demicheleite-(Br) (BiSBr) (Pnma, #62), on the r2SCAN+rVV10 structure by G0W0@r²SCAN, plus r²SCAN's shift by spin-orbit coupling => calculated minimum vertical gap between the valence and conduction bands 2.30 eV; vs observed: BiSBr (Pnma): smallest direct gap 2.25 eV (nanostructure, optical absorption)
rhombohedral K3B6O10Br (R3m, #160), on the r2SCAN structure by G0W0@r²SCAN => calculated minimum vertical gap between the valence and conduction bands 8.57 eV